## HInO2 (space group No. 31), zinc dopant on an indium site (ZnIn), 1 in 8
DFT-PBE results
lattice parameter a: 3.305 Å
unit cell dimension b: 4.632 Å
unit cell dimension c: 5.345 Å
average distance from the impurity site to the 6 nearest atoms: 2.150 Å
atomic volume change ΔΩ/Ω0: -1.705 %

## TaNbN (space group No. 157)
DFT-PBEsol results
C33: 472.9 GPa
C44: 165.6 GPa
VRH Poisson's ratio: 0.282

## γ-GaSe (space group R3m), sheet, 1 layer
PET-OMat-S+D3(BJ) (machine-learned potential) results
cleavage energy Ecl: 0.29 J m-2

## manganese aluminum germanide, (100) slab, about 10 Å thick, with Fe for the outermost Mn
PBE+rVV10L results
net magnetic moment μ: 0.69 Bohr magnetons per atom

## InTaO2S2 (space group Cmmm)
SevenNet-l3i5 (machine-learned potential) results
remark: without LO-TO splitting
ω_max(Γ): 655 cm-1

## Bi2Se2Te, nanosheet
DFT-HSE06 results
electron affinity: 4.82 eV

## TaGeC2 (space group P63mc), (10-10) surface, 11.3 Å film
DFT (LDA) results
avg. NN distance rNN: 1.969 Å
z_max − z_min of the slab's atomic positions: 9.967 Å
smallest interatomic separation: 1.892 Å

## chalcostibite copper antimony disulphide(100) surface (space group No. 62), 9.2 Å film
PW91 results
electron affinity: 4.19 eV
experiment: CuSbS2 (Pnma): electron affinity 3.43 eV (XPS)

## Ga6P3SbAs2 (space group Pm)
GFN1-xTB (tight binding) results
polycrystalline transverse sound velocity: 2.674 km s⁻¹
elastic Debye temperature θD: 307.8 K

## Zr2CSi (space group No. 26)
DFT-PBEsol results
mean density of states in a window of roughly ±0.2 eV centred on EF: 0.246 states/eV per atom

## ordered In0.75Ga0.25As (space group No. 38)
MACE-MPA-0+D3(BJ) (machine-learned potential) results
elastic Debye temperature θD: 221.7 K

## ordered Al0.5Ga1.5NP (space group No. 156)
DFT-PBEsol results
C33: 255.9 GPa
C44: 49.90 GPa
highest zone-center phonon frequency of the computed cell: 666.4 cm-1

## ordered AlTa0.5Nb0.5O4 (space group No. 8), neutral oxygen vacancy defect (VO) (site 4 of 8), 36-atom cell, from the pure elements
DFT-PBE results
remark: doubtful: it includes the strain energy of another functional's geometry
defect formation energy: 5.89 eV

## ordered Hf0.5Ti0.5O2(001) surface (space group No. 13), 10.1 Å film
DFT-PBE results
remark: doubtful: it includes the strain energy of another functional's geometry
surface energy γ: 1.00 J m-2

## cadmium gallium oxide (space group No. 160)
WC results
remark: doubtful: it includes the strain energy of another functional's geometry
formation energy from the elements: -1.64 eV atom⁻¹
experiment: CdGa2O4 (Fd-3m): formation enthalpy -1356 kJ/mol (298 K, Kubaschewski's thermochemical tables)

## HgZnSSe (space group R3m), Cl substituting for Se, 14.3% Cl
PBE+D3(BJ) results
theoretical gap between the highest occupied and lowest unoccupied levels: 0.000 eV

## RuB2 (space group Pmmn), N substituting for B, 1 in 16
DFT-r2SCAN results
mean density of states in a window of roughly ±0.4 eV centred on EF: 0.249 states/eV per atom

## argutite (germanium(IV) oxide), neutral oxygen interstitial (O_i), 24-atom cell
DFT-PBE results
maximum displacement of a host atom from its unrelaxed position: 0.575 Å

## Fe4CoNi2(0001) surface (space group No. 166), 11.5 Å film
PET-OMat-S (machine-learned potential) results
surface energy γ: 2.18 J m-2

## ordered In0.5Ga0.5P0.5As0.5(11-20) surface (space group No. 160), 6.1 Å film
DFT-PBE results
ionization potential (IP): 5.10 eV

## hafnium chloronitride (space group No. 59), nanosheet, 2 layers
optB88-vdW results
electron affinity: 4.16 eV

## In6Te3Se2S (space group No. 8)
PBE+D3(BJ) results
avg. interlayer spacing: 8.419 Å

## ordered Sc0.5In0.125Al0.375N (space group No. 10)
DFT-r2SCAN results
volume: 10.5 A^3/atom

## c-elemental silicon
MACE-MPA-0 (machine-learned potential) results
highest zone-center phonon frequency of the computed cell: 423.1 cm-1